tungsten mononitride (P6₃mc) was studied in PET-MAD-S 1.6 (machine-learned potential), where its c44 equals 58.06 GPa, its ν_VRH equals 0.357, its vL (polycrystal) equals 5.173 km s⁻¹, its transverse sound velocity vt of the polycrystalline aggregate equals 2.438 km s⁻¹ and its θD^el equals 358.4 K.
Within GGA-PBE, GeSi₃O₈ (C2) (-1.2% biaxial strain in the (001) plane) is found to have a theoretical VBM–CBM gap of 4.98 eV.
Within r2SCAN meta-GGA, CoWP (Pnma) (-1% uniaxial strain along [010]) is found to have a longest Co bond length in the first coordination shell of 2.302 Å and an average transverse strain of 0.331 %.
Within mBJ, Ni4TiSnO8 (F-43m) (remark: not the ground state) is found to have a maximum site-projected spin moment of 1.760 Bohr magnetons.
Within MS2, Hf2VSe6 (P-3m1) (remark: doubtful) is found to have a density of states N(E) averaged over approximately EF ± 0.2 eV of 0.409 states/eV per atom.
Within GGA-PBE, CrTi₂N₃ (Immm) is found to have a lattice constant a of 2.986 Å, a cell parameter along the b axis of 4.217 Å, a cell parameter along the c axis of 8.892 Å, a volumetric mass density of 5.628 g/cm³, an average distance from each atom to its closest neighbor of 2.080 Å and a shortest bond length from N to its first coordination sphere of 2.070 Å.
Within DFT-LDA, Ag₂NaPS₄ (I4̄2m) (-1.2% uniaxial strain along [001]) is found to have a lattice constant a of 5.994 Å, a cell parameter along the c axis of 9.266 Å, a volumetric mass density of 3.969 g/cm³, an average distance from each atom to its closest neighbor of 2.244 Å, a shortest bond length from S to its first coordination sphere of 2.052 Å and a longest S bond length in the first coordination shell of 2.052 Å.
Within PBE+D3, GaAlP2 (P3m1) (-1.5% uniaxial strain along [11-20]) is found to have a volume per atom of 20.6 Å³/atom.
Within r2SCAN meta-GGA, tetragonal zirconium oxide (-2.4% biaxial strain in the (001) plane) is found to have a theoretical lowest direct bandgap of 4.954 eV. Experiment gives ZrO2 (tetragonal, P42/nmc) a smallest direct gap of 5.87 eV (film, nanostructure, 5 nm layers in Al2O3 nanolaminate, Al2O3 absorption subtracted, optical transmission and reflection).
lead hafnate (I4/mcm) was studied in r2SCAN meta-GGA, where its volumetric mass density equals 10.44 g/cm³, its average distance from each atom to its closest neighbor equals 2.190 Å, its lattice constant a equals 5.768 Å, its cell parameter along the c axis equals 8.296 Å and its smallest separation between any lead atom and another atom equals 2.652 Å.
Li6CoCl8 (Fm-3m) was studied in GGA-PBE, where its lattice constant a equals 10.29 Å, its volumetric mass density equals 2.340 g/cm³, its average distance from each atom to its closest neighbor equals 2.514 Å, its shortest bond length from Li to its first coordination sphere equals 2.573 Å and its longest Li bond length in the first coordination shell equals 2.576 Å. Measurements on it find a = 10.258 Å (powder, diffraction).
Within PBE+D3(BJ), AuLiO (Fddd) is found to have an orientationally averaged effective hole mass (harmonic average) of 0.215 m_0.
RuTiSr₂O₆ (P4/mmm) (on the lattice of Sr2HfRuO6) was studied in GGA-PBE, where its theoretical VBM–CBM gap equals 0.00 eV.
Within PBE+U, Sn₅Rh₃Eu₂ (Cmc2₁) is found to have a formation energy of -0.58 eV atom⁻¹.
CoPb₂Ge₂O₇ (P4̄2₁m) was studied in PBE+U, where its lattice constant a equals 8.333 Å and its cell parameter along the c axis equals 5.485 Å.
Within GGA-PBE, MoVHfC₂ (R3m) is found to have a volume per atom of 12.2 Å³/atom.
Within HSE06 hybrid DFT, Ti₂SiGeO₈ (Imm2) is found to have a theoretical VBM–CBM gap of 3.21 eV.
Within PET-OMat-S (machine-learned potential), Al₂CuIr (P4/mmm) (-2% biaxial strain in the (100) plane) is found to have a volume per atom of 13.4 Å³/atom.
Within DFT-LDA, tetragonal PbTiO3 (P4mm) (remark: doubtful: it relaxed to a cell whose proportions differ from the given one's by over 8%) is found to have a theoretical lowest direct bandgap of 1.924 eV.
Within HSE06@PBE, CdPbSSe (P6₃mc) is found to have a theoretical VBM–CBM gap of 1.64 eV.
Sn₂NiCuAg₄ (Pm) (-3.6% biaxial strain in the (001) plane) was studied in r2SCAN meta-GGA, where its density of states N(E) averaged over approximately EF ± 0.2 eV equals 0.358 states/eV per atom.
calcium metatantalate (P4₂/mnm) (+2.4% biaxial strain in the (100) plane) was studied in GGA-PBE, where its theoretical VBM–CBM gap equals 2.53 eV. In the lab, unstrained CaTa2O6 (phase not stated) shows a band gap of 4.0 eV.
Within r2SCAN+D3(BJ), rock salt strontium selenide is found to have a bulk elastic modulus of 47 GPa. Experiment gives SrSe (Fm-3m) a bulk modulus of 46.7 GPa (298 K, isothermal).
Within DFT-LDA, Ge₄S₂SeTe (Pm) (+1% biaxial strain in the (001) plane) is found to have an orientationally averaged effective hole mass (harmonic average) of 0.273 m_0 and a half-trace of the in-plane stress tensor (compression negative) of 1.058 GPa.
Within DFT-LDA, Ga₂YKSb₂ (Pmm2) is found to have a theoretical VBM–CBM gap of 0.00 eV.
Within rSCAN, gamma-nickel is found to have a density of states N(E) averaged over approximately EF ± 0.2 eV of 1.252 states/eV per atom, a mean carrier speed at the Fermi energy of 3.525 10⁵ m/s, a degree of spin polarisation around EF of -77.08 % and a maximum site-projected spin moment of 0.797 Bohr magnetons. In experiments on it, the ordered moment is 0.6 μB (fcc, for Ni, 0 K, neutron diffraction).
spinel V₂CuS₄ (at 1.5 GPa) was studied in HSEsol, where its maximum site-projected spin moment equals 1.569 Bohr magnetons.
Within HSE06 hybrid DFT, spinel Rh₂CdO₄ is found to have a theoretical VBM–CBM gap of 2.75 eV.
Within SevenNet-l3i5 (machine-learned potential), Cu2Sb-type dimanganese antimonide (-2.4% biaxial strain in the (001) plane, other dimensions held) is found to have a strain energy of 11.58 meV/atom and a half-trace of the in-plane stress tensor (compression negative) of -4.874 GPa.
Within GFN1-xTB (tight binding), Ge₄C (I4̄m2) is found to have a lowest q = 0 optical phonon frequency ν_opt (minus sign if imaginary) of 45.11 cm^-1.
Within GGA-PBEsol, Pb₂LaNaO₆ (P4/mmm) (remark: doubtful) is found to have a density of states N(E) averaged over approximately EF ± 0.2 eV of 0.054 states/eV per atom.
Within r2SCAN meta-GGA, Ti₄Co₃CaO₁₂ (Im3̄) is found to have a maximum site-projected spin moment of 2.660 Bohr magnetons. Measurements on it find an ordered moment of 3.76 μB (for Co, 1.6 K, neutron powder diffraction).